Hf2NSe (Pmm2, #25); MACE-MPA-0 (machine-learned potential) (remark: without LO-TO splitting); highest optical phonon frequency at Γ 355 cm^-1
D023 Al3Zr, +1.5% (001) biaxial strain; r2SCAN meta-GGA; unit-cell edge length a 4.058 Å; length of lattice vector c 17.11 Å; crystal density 4.060 g/cm^3; avg. NN distance rNN 2.869 Å; minimum first-shell distance around Zr 2.867 Å; maximum distance from Zr to its first-shell neighbors 3.031 Å [experiment: unstrained Al3Zr (I4/mmm): density = 4.098 g/cm³ (X-ray density); unstrained Al3Zr (Al3Zr type (D0_23), I4/mmm): a = 4.01, c = 17.29 Å]
In2Ga3As5 (C2); DFT (PBEsol); volume 24.7 Å³ per atom
MnSe (Pmc21), -3% uniaxial strain along [100]; PET-OMat-S+D3(BJ) (machine-learned potential); volume 24.7 Å³ per atom [experiment: unstrained MnSe (P63mc): volume = 24.70 Å³/atom (diffraction)]
C2CrMo (R-3m, #166); DFT (PBE); volume 9.6 Å³ per atom
B3Co4 (C2/c, #15), uniaxially strained by -3% along [010]; DFT (PBEsol); volume 7.9 Å³ per atom
MgS3Se3Zn5 (P3m1, #156); revPBE (remark: doubtful: it includes the strain energy of another functional's geometry); ΔEf -0.81 eV atom⁻¹
CdMg2Te4Zn (Cm, #8); DFT (PBE); harmonic mean of the directional hole effective masses 0.317 m₀; relative energy taking the Pm atomic ordering with 46% unlike-species pairs as zero -0.646 meV per atom
C2VZr (C2/m, #12), +1.6% strain along [100], no Poisson relaxation; PET-OMat-S (machine-learned potential); strain energy Es 3.762 meV per atom; axial stress under uniaxial loading (tensile positive) 6.771 GPa
1T-HfS2 (P-3m1, #164), -1.5% (0001) biaxial strain; PBE0; theoretical band gap Eg 2.25 eV [experiment: HfS2 (P-3m1): band gap = 1.96 eV (n-type)]
InGaPSb (R3m), -1% biaxial strain in the (0001) plane; r2SCAN+D3(BJ)-ATM; theoretical band gap Eg 0.00 eV
TiW2MoSi8 (Cmmm); DFT (PBE); density of electronic states g(E) within roughly 0.4 eV on either side of the Fermi level 0.258 states/eV per atom
KNaO6Ta2 (P4/mmm, #123), +2.4% (110) biaxial strain; SevenNet-0 (machine-learned potential); strain energy Es 15.82 meV per atom; average in-plane stress (tensile positive) 7.999 GPa
Bi2NPSr4 (Amm2, #38); DFT (PBEsol); volume 30.0 Å³ per atom
SrSnO3 (Imma); MACE-MPA-0 (machine-learned potential); volume 13.7 Å³ per atom [experiment: SrSnO3 (Pnma): volume = 13.07 Å³/atom (diffraction)]
double perovskite Ba2MoNiO6 (Fm-3m, #225), at a pressure of 4.5 GPa; DFT (PBEsol); highest spin magnetic moment among all atomic sites 1.596 μB [experiment: Ba2MoNiO6 (Fm-3m) at ambient pressure: ordered moment = 2.04 μB (for Ni, neutron powder diffraction)]